Computed values

Within hybrid DFT (HSE06), AgMnSi (space group P4/nmm, No. 129) (remark: doubtful) is found to have a volume of 17.0 Å^3/atom. Cu2RhF6 (space group R-3, No. 148) was studied in rVV10, where its volume equals 13.6 Å^3/atom. Within PET-OMat-S (machine-learned potential), Mg6FeCoC8 (space group P-1, No. 2) is found to have a volume of 11.7 Å^3/atom. Within DFT (r2SCAN), Sc3Ni2Ag (space group P4/mmm, No. 123) (-1.2% biaxial strain in the (100) plane) is found to have a volume of 16.9 Å^3/atom. NiRu6Al (space group P4/mmm, No. 123) was studied in MACE-MPA-0 (machine-learned potential), where its volume equals 13.6 Å^3/atom. Within DFT (PBEsol), ZrW2TiC4 (space group C2/m, No. 12) (+0.8% biaxial strain in the (001) plane) is found to have a volume of 10.8 Å^3/atom. Within rVV10, C6H8Cl6Cu2N4 (space group P-1, No. 2) (remark: not the ground state) is found to have a volume of 13.0 Å^3/atom. Experimentally, C6H8Cl6Cu2N4 (P-1) has a volume of 13.16 Å³/atom (293 K, diffraction). Within HSE06+D3, C5H6N2O4 (space group P-1, No. 2) (+2% biaxial strain in the (010) plane) is found to have a volume of 9.7 Å^3/atom. Measurements on unstrained C5H6N2O4 (P-1) find a volume of 9.88 Å³/atom (293 K, diffraction). Within PET-MAD-S 1.6+D3(BJ) (machine-learned potential), Br (space group Cmce, No. 64) is found to have a volume of 31.3 Å^3/atom. Measurements on Br (Cmce) find a volume of 33.99 Å³/atom (250 K, diffraction). Within r²SCAN-L, Ti3MoAl2 (space group P4/mmm, No. 123) is found to have a volume of 16.0 Å^3/atom. Fe6InGaB (space group P-6, No. 174) (spins ferromagnetic) was studied in DFT (r2SCAN), where its volume equals 12.5 Å^3/atom. Within DFT (PBEsol), antiperovskite Co4N is found to have a volume of 9.9 Å^3/atom. Nb4C5 (space group I4/m, No. 87) was studied in MACE-MPA-0 (machine-learned potential), where its volume equals 12.5 Å^3/atom. filled β-cristobalite-type CsTaN2 (space group Fd-3m, No. 227) was studied in hybrid DFT (HSE06), where its volume equals 21.9 Å^3/atom. W3Ge4 (space group I4/mmm, No. 139) was studied in PET-OMAD-S (machine-learned potential), where its volume equals 15.0 Å^3/atom. ScRhSnAl4 (space group P4/mmm) was studied in SevenNet-l3i5 (machine-learned potential), where its volume equals 18.2 Å^3/atom. Zn4Cu3 (space group I4/mmm, No. 139) was studied in DFT (PBEsol), where its volume equals 12.6 Å^3/atom. Within EAM (force field), Ti3Pd5 (space group P4/mmm, No. 123) (+2.4% uniaxial strain along [100]) is found to have a volume of 16.4 Å^3/atom. CaPdPO6 (space group P312, No. 149) was studied in SevenNet-0 (machine-learned potential), where its volume equals 11.9 Å^3/atom. LiMgAsO4 (space group I-4, No. 82) was studied in DFT (PBEsol), where its volume equals 13.2 Å^3/atom. NbSn2S2Se4 (space group P3m1, No. 156) was studied in rev-vdW-DF2, where its volume equals 22.9 Å^3/atom. SrPt2GaAl (space group I-4m2, No. 119) was studied in MACE-MPA-0 (machine-learned potential), where its volume equals 20.4 Å^3/atom. La4RuZn3 (space group Pmm2, No. 25) was studied in DFT (PBEsol), where its volume equals 25.0 Å^3/atom. C7H8Cl2O4 (space group C2, No. 5) was studied in MACE-MPA-0+D3(BJ) (machine-learned potential), where its volume equals 12.5 Å^3/atom. Experimentally, C7H8Cl2O4 (C2) has a volume of 11.42 Å³/atom (100 K, diffraction).